Computed values

compound  space group  expt.  functional  result
monoclinic Y2CeRb3Te6  C2/m, No. 12  -  r2SCAN+rVV10  number of 4p electrons per rubidium atom in filled states 6.0; barycentre of the filled part of the Rb 4p band referenced to the valence band edge E_v -11.71 eV; number of 5d electrons per cerium atom in filled states 1.8; number of 4f electrons per cerium atom in filled states 1.2; barycentre of the filled part of the Ce 4f band referenced to the valence band edge E_v -0.16 eV; number of 4d electrons per yttrium atom in filled states 1.8
orthorhombic Ga6V6Zr  Immm, No. 71  -  r²SCAN  Curie–Weiss temperature -238 K
monoclinic WAc2N4  C2/m, No. 12  -  r2SCAN + SOC  valence-band spin splitting Δ_v 0.00 meV; α (VB spin splitting) 0.00 eV Å; conduction-band spin splitting Δ_c 0.00 meV; linear spin-splitting coefficient of the conduction band 0.00 eV Å
Rb6Si10O23  Amm2  volume = 15.73 Å³/atom (diffraction)  r²SCAN  atomic volume 16.0 Å^3/atom
orthorhombic As2Se5  Fdd2, No. 43  -  r2SCAN + SOC  valence-band spin splitting Δ_v 15 meV; conduction-band spin splitting Δ_c 33 meV
trigonal AlMn2Sr3O9  P-3m1, No. 164  -  r2SCAN+U  electronic density of states at the Fermi level N(E_F) 0.29 per eV per atom
LiPuClF4  C2/m  -  r²SCAN  b-axis hole effective mass 8.9 m₀; hole band mass in a direction inclined at 6° to [001] 10 m₀; hole effective mass at 6° from the normal to the bc plane 44 m₀
tetragonal Al2PdTa  P4/mmm, No. 123  -  r²SCAN  Ta 5d projected DOS at the Fermi level (states/eV per Ta atom) 0.79; Pd 4d projected DOS at the Fermi level (states/eV per Pd atom) 0.16; Al 3p projected DOS at the Fermi level (states/eV per Al atom) 0.19
orthorhombic Al3Nb12Sb  Pmmm, No. 47  -  r²SCAN  λ_dip (reflectance) 480 nm; reflectivity at the bottom of the spectral dip 54 %
Sr6Ag2Ga  Fmmm  -  r²SCAN  plasma frequency 2.54 eV; √⟨v_F²⟩ 3.76 ×10⁵ m/s; resistivity–mean free path product (ρλ) 31.7 ×10⁻¹⁶ Ω m²; smallest principal plasma frequency 1.92 eV; maximum plasma energy ħω_p 3.42 eV; ρ_0λ along the best axis 19.7 ×10⁻¹⁶ Ω m²
hexagonal Al7Ir5Ca6  P63/mcm, No. 193  -  r²SCAN  resistivity–mean free path product along the worst axis 25.7 ×10⁻¹⁶ Ω m²
monoclinic ScLa2K3Se6  C2/m, No. 12  -  r2SCAN+rVV10  ΔE_f -2.00 eV atom⁻¹
monoclinic Ga2InSr8  C2/m, No. 12  -  r²SCAN  resistivity–mean free path product along the worst axis 161 ×10⁻¹⁶ Ω m²; degree of transport spin polarisation 93 %
hexagonal Bi2O3  P63mc, No. 186  -  r²SCAN  number of 6s electrons per bismuth atom in filled states 1.7; barycentre of the filled part of the Bi 6s band referenced to the valence band edge E_v -8.46 eV; number of 6p electrons per bismuth atom in filled states 1.4; barycentre of the filled part of the Bi 6p band referenced to the valence band edge E_v -3.69 eV; number of 2p electrons per oxygen atom in filled states 5.0; barycentre of the filled part of the O 2p band referenced to the valence band edge E_v -2.51 eV
orthorhombic Fe3Cs5O6  P212121, No. 19  -  r2SCAN+U  calculated band gap E_g 2.57 eV
tetragonal Pd5GeAs  P4/mmm, No. 123  -  r²SCAN  number of 4d electrons per palladium atom in filled states 9.3; occupied Pd 4d band center relative to the Fermi level -3.45 eV; number of 4s electrons per germanium atom in filled states 1.5; occupied Ge 4s band center relative to the Fermi level -9.10 eV; number of 4p electrons per germanium atom in filled states 2.6; occupied Ge 4p band center relative to the Fermi level -4.47 eV
CsDyZnSe3  Cmcm  -  r2SCAN+rVV10  elastic modulus c44 10.4 GPa; elastic modulus c55 25.2 GPa; elastic modulus c66 17.9 GPa
Lu2MnSe4  Fd-3m  -  r2SCAN+rVV10  atomic volume 26.1 Å^3/atom
trigonal GaAgBaF6  P312, No. 149  -  HSE06  calculated band gap E_g 4.79 eV
tetragonal In3AgLa4  P4/mmm, No. 123  -  r²SCAN  optical reflectivity R at 450 nm 54 %; optical reflectivity R at 550 nm 61 %; optical reflectivity R at 633 nm 60 %; optical reflectivity R at 650 nm 59 %
orthorhombic AlZn3Nb12  Pmmm, No. 47  -  r²SCAN  mean Bader effective charge Q_B of Nb 0.21 e; mean Bader effective charge Q_B of Zn -0.78 e; mean Bader effective charge Q_B of Al -0.19 e
rhombohedral Co3ZnO7  R-3, No. 148  -  r2SCAN+U  energy offset ΔE to the next same-spin valence band 0.03 eV
C6H14O5  P21  -  r2SCAN+rVV10  b-axis hole effective mass 6.1 m₀; hole effective mass along the a axis 10 m₀
Hf5In2  C2/m  -  r²SCAN  atomic volume 22.0 Å^3/atom